Computed values

Q: What does GGA-PBEsol give for Sr2NbTiO6 (space group P4/mmm)?
A: The volume is 12.4 Å³ per atom.

Task: estimate the PET-OMat-S (machine-learned potential) result for Si4C2SnGe (space group Pm) (3 + 3 superlattice).
Answer: volume 16.9 Å³ per atom

Task: estimate the GGA-PBEsol result for InAl$_{2}$As$_{2}$Bi (space group No. 156).
Answer: volume 27.2 Å³ per atom

Task: estimate the r²SCAN result for BaSrTaSnO$_{6}$ (space group No. 99) (1 + 1 superlattice).
Answer: volume 14.0 Å³ per atom

Task: estimate the GGA-PBEsol result for LiScSeS (space group No. 156) (2 + 2 superlattice).
Answer: volume 22.0 Å³ per atom

Task: estimate the GFN1-xTB (tight binding) result for NbMoSe$_{2}$S$_{2}$ (space group No. 156) (4 + 4 superlattice).
Answer: volume 17.7 Å³ per atom

Task: estimate the GGA-PBE result for HfTaNb$_{2}$C$_{4}$ (space group No. 187) (1 + 1 superlattice).
Answer: volume 13.6 Å³ per atom

Q: What does DFT-LDA give for Sn$_{2}$Ge$_{2}$SSe$_{2}$Te (space group No. 6) (2 + 2 superlattice)?
A: The volume is 24.2 Å³ per atom.

Q: What does GGA-PBEsol give for Ni$_{2}$MnFe (space group No. 187) (1 + 1 superlattice)?
A: The volume is 10.5 Å³ per atom.

Task: estimate the GGA-PBEsol result for HfZnCd (space group Pma2) (2 + 2 superlattice).
Answer: volume 18.0 Å³ per atom

Q: What does SevenNet-0 (machine-learned potential) give for HfTiCO (space group No. 160)?
A: The volume is 11.2 Å³ per atom.

Q: What does DFT-LDA give for Ge$_{4}$S$_{2}$TeSe (space group No. 6) (3 + 3 superlattice)?
A: The volume is 21.8 Å³ per atom.

Q: What does PET-MAD-S 1.6+D3(BJ) (machine-learned potential) give for Al2GaInP4 (space group Pm, no. 6) (3:3 superlattice)?
A: The volume is 21.4 Å³ per atom.

Task: estimate the DFT-LDA result for Sn$_{4}$SSe$_{2}$Te (space group No. 47).
Answer: volume 26.2 Å³ per atom

Task: estimate the DFT-LDA result for SiGe (space group No. 119) (3 + 3 superlattice).
Answer: volume 20.8 Å³ per atom

Q: What does PET-MAD-S 1.6 (machine-learned potential) give for In2AlGaPAs3 (space group P3m1) (3 + 3 superlattice)?
A: The volume is 24.9 Å³ per atom.

Task: estimate the GGA-PBE result for Pd$_{3}$CoSe$_{2}$Te$_{2}$ (space group No. 156).
Answer: volume 19.4 Å³ per atom

Q: What does PET-OMat-S (machine-learned potential) give for AlB2-type TiB2 (space group P6/mmm)?
A: The volume is 8.6 Å³ per atom.
When it is measured, the volume is 8.55 Å³/atom (diffraction).

Task: estimate the SevenNet-l3i5 (machine-learned potential) result for NiFe (space group No. 187).
Answer: volume 11.2 Å³ per atom
Experiment gives NiFe (P4/mmm) a volume of 11.49 Å³/atom (diffraction).

Q: What does GGA-PBE give for ZrTiN (space group No. 31)?
A: The volume is 14.3 Å³ per atom.

Task: estimate the GGA-PBEsol result for AlGaSb$_{2}$ (space group No. 156) (4 + 4 superlattice).
Answer: volume 28.9 Å³ per atom

Task: estimate the r²SCAN+rVV10 result for CdI2-type hafnium diselenide.
Answer: volume 25.2 Å³ per atom

Task: estimate the SevenNet-0 (machine-learned potential) result for lanthanum tantalate (LaTaO$_{4}$) (space group No. 15).
Answer: volume 14.1 Å³ per atom
In experiments on LaTaO4 (Cmc21), the volume is 13.63 Å³/atom (diffraction).

Q: What does PET-OMAD-S (machine-learned potential) give for Ag2Cu4SnAu (space group P3m1) (2 + 2 superlattice)?
A: The volume is 15.3 Å³ per atom.

Task: estimate the PET-OMat-S (machine-learned potential) result for FeCo$_{2}$ (space group No. 187).
Answer: volume 10.8 Å³ per atom

Task: estimate the PET-OMat-S (machine-learned potential) result for Pt$_{2}$Ni$_{2}$GeSi$_{3}$ (space group No. 6).
Answer: volume 14.1 Å³ per atom

Q: What does rev-vdW-DF2 give for SnGeSTe (space group No. 26)?
A: The volume is 27.1 Å³ per atom.

Q: What does PBE+D3(BJ) give for ZrSnSe$_{2}$S$_{2}$ (space group No. 6) (3 + 3 superlattice)?
A: The volume is 23.8 Å³ per atom.

Q: What does MACE-MPA-0 (machine-learned potential) give for Ti$_{2}$Ga (space group No. 194)?
A: The volume is 16.3 Å³ per atom.
When Ti2Ga (P63/mmc) is measured, the volume is 16.15 Å³/atom (diffraction).

Q: What does PET-OMAD-S (machine-learned potential) give for α-zirconium?
A: The volume is 22.5 Å³ per atom.
When Zr (P63/mmc) is measured, the volume is 23.28 Å³/atom (diffraction).

Q: What does GGA-PBE give for Ta$_{2}$CN (space group No. 187) (3 + 3 superlattice)?
A: The volume is 11.3 Å³ per atom.

Q: What does GGA-PBEsol give for magnesium phosphide (Mg$_{3}$P$_{2}$) (space group No. 164)?
A: The volume is 19.2 Å³ per atom.
Experiment gives Mg3P2 (Pn-3m) a volume of 20.75 Å³/atom (diffraction).